Within HSE06, HfSSe [P6<sub>3</sub>mc] is found to have a calculated band gap of 1.49 eV.

Within PBEsol, NaAuTeSe2 [C2/c] is found to have a G<sub>Hill</sub> of 6.04 GPa, an isotropic Young's modulus in the Voigt–Reuss–Hill (VRH) scheme of 16.85 GPa, a Hill-averaged Poisson ratio of 0.395, a longitudinal sound speed in the polycrystalline material of 2.321 km/s and a transverse wave speed c<sub>T</sub> in a polycrystalline solid of 0.966 km/s.

Within r2SCAN+rVV10, SrScPt<sub>2</sub>Ga<sub>2</sub> [P-3m1] is found to have a DOS within ~0.2 eV of E<sub>F</sub> of 0.534 states/eV per atom.

Within rev-vdW-DF2, MnNbS<sub>4</sub> [P2/m] is found to have an optical reflectance for 589 nm light of 32.41 %, an index of refraction n for 589 nm light of 3.055, an extinction coefficient at 589 nm of 1.280, an index of refraction n for 193 nm light of 1.488 and an extinction coefficient at 193 nm of 1.706.

C<sub>2</sub>H<sub>4</sub>FNS [P-1] was studied in CAM-B3LYP, where its calculated minimum direct energy gap equals 7.357 eV.

AgHg<sub>2</sub>InSe<sub>2</sub>S<sub>2</sub> [P1] was studied in r²SCAN, where its mean atomic volume equals 27.0 A^3/atom.

Within PBE0, ordered Mg<sub>0.5</sub>Zn<sub>0.5</sub>Se [I-42d] is found to have a calculated band gap of 3.68 eV.

MgZrTe<sub>2</sub> [P6<sub>3</sub>/mmc] (1 GPa) was studied in r²SCAN, where its electron band mass equals 0.63 mₑ.

Experiment gives unstrained CaAg2Ge2 (I4/mmm) a volume of 20.49 Å³/atom (diffraction). CaAg<sub>2</sub>Ge<sub>2</sub> [I4/mmm] (+3% biaxial strain parallel to (001)) was studied in TM (remark: doubtful: the cell isn't fully relaxed), where its mean atomic volume equals 20.4 A^3/atom.

In the lab, C18H14O2S2 (P-1) at ambient pressure shows a volume of 10.94 Å³/atom (293 K, diffraction). Within PET-MAD-S 1.6+D3(BJ) (machine-learned potential), C<sub>18</sub>H<sub>14</sub>O<sub>2</sub>S<sub>2</sub> [P-1] (1 GPa) is found to have a mean atomic volume of 9.5 A^3/atom.

Zn<sub>2</sub>SnHfO<sub>6</sub> [R3] was studied in r²SCAN, where its density equals 7.632 g/cm^3, its ⟨d<sub>NN</sub>⟩ equals 2.002 angstrom, its lattice parameter a equals 5.275 angstrom, its cell length c equals 14.19 angstrom and its mean distance d<sub>avg</sub> of the 6 nearest atoms from the Hf site equals 2.081 angstrom.

TiNbO<sub>4</sub> [C2/m] was studied in SevenNet-0 (machine-learned potential), where its frequency of the lowest Γ-point optical mode (negative values denote imaginary frequencies) equals 93.38 cm⁻¹.

Within r²SCAN, PbZn<sub>4</sub>S<sub>5</sub> [I4/mmm] is found to have a density of 5.611 g/cm^3, a ⟨d<sub>NN</sub>⟩ of 2.459 angstrom, a lattice parameter a of 3.811 angstrom, a cell length c of 25.64 angstrom and a mean distance d<sub>avg</sub> of the 6 nearest atoms from the S site of 2.651 angstrom.

HfSn<sub>2</sub>SSe<sub>5</sub> [P3m1] (under uniaxial strain of -1.5% in the [1-100] direction) was studied in HSE06+D3, where its lattice parameter a equals 3.727 angstrom, its cell length c equals 19.01 angstrom, its density equals 6.064 g/cm^3, its ⟨d<sub>NN</sub>⟩ equals 2.639 angstrom, its shortest Se–X distance (X in the first shell) equals 2.663 angstrom and its largest Se–ligand distance in the first coordination shell equals 2.687 angstrom.

Within r²SCAN, PdSn3P4 [Pc] is found to have a mean atomic volume of 24.3 A^3/atom.

Sc<sub>3</sub>GaAl<sub>3</sub>N<sub>7</sub> [R3m] (under uniaxial strain of -1% in the [1-100] direction) was studied in PET-MAD-S 1.6 (machine-learned potential), where its mean atomic volume equals 9.7 A^3/atom.

In4SSe3Te2 [R3m] (on the lattice of Sb4SSe3Te2) was studied in r2SCAN+rVV10, where its DOS within ~0.2 eV of E<sub>F</sub> equals 0.154 states/eV per atom.

Cu<sub>2</sub>Al<sub>5</sub> [I4/mmm] (-0.75% biaxial strain parallel to (100)) was studied in SevenNet-0 (machine-learned potential), where its mean atomic volume equals 14.9 A^3/atom.

Mg<sub>3</sub>Hg<sub>2</sub>S<sub>4</sub>Se [I-4m2] was studied in revTPSS (remark: doubtful: it includes the strain energy of another functional's geometry), where its E<sub>form</sub> equals -0.92 eV atom⁻¹.

Within r²SCAN, RbCoCrF<sub>6</sub> [P312] is found to have a maximum site-projected spin moment of 2.857 Bohr magnetons.

Experiment gives unstrained Ba2WO5 (Pnma) a band gap of 3.9 eV (powder, UV-vis diffuse reflectance). Within CAM-B3LYP, Ba<sub>2</sub>WO<sub>5</sub> [Pnma] (+0.75% [001]/[100] shear strain) is found to have a calculated minimum direct energy gap of 7.550 eV.

Ru4IrCo [P3m1] was studied in BEEF-vdW, where its net magnetization equals 0.24 μB per atom.

BaHgAsF [P4/nmm] (with the lattice vectors of BaCdAsF) was studied in PBEsol+D3(BJ), where its calculated band gap equals 0.00 eV.

Ti2Al3Pt3 [R-3m] was studied in BEEF-vdW, where its E<sub>form</sub> equals -0.69 eV atom⁻¹.